When AuPd₂Ti₂ (Cmcm) is calculated with DFT-r2SCAN, the formation energy from the elements is -0.58 eV/atom. We ran r2SCAN+rVV10 on Cs₃RbSe₂O₆ (P-3m1) and found that its per-atom electron population of the occupied Cs(5p) states is 5.9, its barycentre of the filled part of the Cs 5p band referenced to the valence band edge Ev is -6.82 eV, its per-atom electron population of the occupied Rb(4p) states is 5.9, its barycentre of the filled part of the Rb 4p band referenced to the valence band edge Ev is -9.01 eV, its per-atom electron population of the occupied Se(4p) states is 2.2 and its barycentre of the filled part of the Se 4p band referenced to the valence band edge Ev is -4.33 eV. When Cr₂YBa₂F₁₁ (P3₂) is calculated with r2SCAN+U, the computed Eg (direct) is 2.35 eV. We ran DFT-r2SCAN on Zn₆PdLa (P4/mmm) and found that its NN Zn–Zn separation is 2.43 Å, its nearest-neighbour Pd–Zn distance is 2.56 Å and its nearest-neighbour La–Zn distance is 3.33 Å. When TiPuBaO₆ (P-31c) is calculated with r2SCAN+U, the unsigned quadrupole coupling constant (QCC) of Ti is 1.70 MHz, the highest-frequency Ti NQR line is 0.364 MHz, the Vzz at the O nucleus is 3.04 ×10²¹ V/m², the (Vxx − Vyy)/Vzz at the O site is 0.81, the unsigned quadrupole coupling constant (QCC) of O is 1.88 MHz and the highest-frequency O NQR line is 0.514 MHz. When Zr₂Gd₂O₇ (C2/m) is calculated with DFT-r2SCAN, the antiferromagnetic ordering temperature is 4.2 K, the mean-field estimate of the ordering temperature is 9.5 K, the Curie-Weiss temperature θCW is -9.4 K, the magnon bandwidth W is 0.70 meV, the spin-wave velocity along the fastest direction is 0.32 km/s and the velocity of the slowest spin waves is 0.06 km/s. As measured, Zr2Gd2O7 (Fd-3m) has a Curie-Weiss temperature of -7.7 K. We ran DFT-r2SCAN on defect chalcopyrite Ga₂HgS₄ and found that its K/G is 1.88, its longitudinal wave velocity is 3.92 km/s, its transverse wave speed cT is 2.19 km/s, its average elastic wave velocity vm is 2.43 km/s, its θD is 255 K and its κ_min is 0.57 W/m·K. When YScB4 (P6/mmm) is calculated with DFT-r2SCAN, the modulus of rigidity (G) is 179 GPa, the Young's modulus of elasticity is 404 GPa, the Poisson ratio (ν) is 0.13, the density ρ is 4.43 g/cm³, the bulk modulus under hydrostatic loading is 180 GPa and the A^U is 0.04. We ran DFT-r2SCAN on GaMnFe₂ (Immm) and found that its mean atoms-in-molecules (AIM) basin volume for Fe is 12.6 Å³, its mean atoms-in-molecules (AIM) basin volume for Mn is 11.9 Å³ and its mean atoms-in-molecules (AIM) basin volume for Ga is 14.1 Å³. We ran DFT-r2SCAN on SnRh₂Mg (Fm-3m) and found that its nearest-neighbour Mg–Rh distance is 2.72 Å and its nearest-neighbour Rh–Sn distance is 2.72 Å. When Cd₂Ba₃Sb₄ (C2/m) is calculated with r2SCAN+rVV10, the elastic stiffness constant C44 is 29.6 GPa, the elastic stiffness constant C55 is 25.0 GPa, the elastic stiffness constant C66 is 19.5 GPa, the elastic stiffness constant C15 is 5.4 GPa, the elastic stiffness constant C25 is 0.2 GPa and the elastic stiffness constant C35 is 3.2 GPa. When Pd₁₅MnMg₄ (P4/mmm) is calculated with DFT-r2SCAN, the density of states at the Fermi level is 0.89 per eV per atom. We ran r2SCAN+rVV10 shifted to the HSE06 gap on PbCPH6Cl3 (Pm) and found that its direct-transition absorption onset at α = 1 × 10⁴ cm⁻¹ is 3.20 eV, its computed E_onset − Eg is 0.10 eV, its direct-transition absorption onset at α = 10 × 10⁴ cm⁻¹ is 3.85 eV, its absorption coefficient at 589 nm from direct transitions is 0.00 per μm and its photovoltaic efficiency limit of a 0.5 μm film from direct optical transitions is 2.8 %. When Ag₂Mg₄La (Cmmm) is calculated with DFT-r2SCAN, the Vzz at the La nucleus is 5.05 ×10²¹ V/m², the (Vxx − Vyy)/Vzz at the La site is 0.13, the unsigned quadrupole coupling constant (QCC) of La is 25.1 MHz, the highest-frequency La NQR line is 5.38 MHz, the Vzz at the Ag nucleus is -3.73 ×10²¹ V/m² and the (Vxx − Vyy)/Vzz at the Ag site is 0.11. When CuBaBS₃ (C2/m) is calculated with DFT-r2SCAN, the mean Bader effective charge QB of Ba is 1.54 e, the mean Bader effective charge QB of Cu is 0.40 e, the mean Bader effective charge QB of B is 1.73 e and the mean Bader effective charge QB of S is -1.22 e. When CuRu₃Sc₄ (P4/mmm) is calculated with DFT-r2SCAN, the interband ε2 at 0.5 eV is 78, the interband ε2 at 0.75 eV is 44, the interband ε2 at 1 eV is 30, the interband ε2 at 1.25 eV is 22, the interband ε2 at 1.5 eV is 16 and the interband ε2 at 2 eV is 15.